First-principles data

compound, space group, system, experiment, functional, remark, calculated band gap [eV]
Cu3Au-type MnNi3, -, -, "band gap 0 eV (ordered fcc, metallic, no gap)", PBEsol, -, 0.00
Hf3Zr3GeBi2, P3, 2 + 2 superlattice, -, GAM, doubtful: it relaxed to a cell whose proportions differ from the given one's by over 8%, 0.00
hexagonal yttrium(III) oxide, "P-3m1, trigonal", -, Y2O3 (Ia-3): band gap 5.6 eV (approximate value), evGW@r2SCAN, -, 6.67
MnNiN, P2/m, 1 + 1 superlattice, -, PBEsol, -, 0.00
InSb2Se, -, "two-dimensional crystal, parallel bilayer, Sb-on-In stacking", -, mBEEF, -, 0.00
LaYPt4Ga4, "P4mm, tetragonal", superlattice period 1 + 1, -, r2SCAN, -, 0.00
3R-copper scandium oxide, -, -, "optical gap 3.88 eV (3-layer polytype, powder, UV-vis absorption spectra)", HSE06, -, 3.63
CrSCl (chromium thiochloride), -, two-dimensional crystal, -, r2SCAN+rVV10+SOC, -, 2.08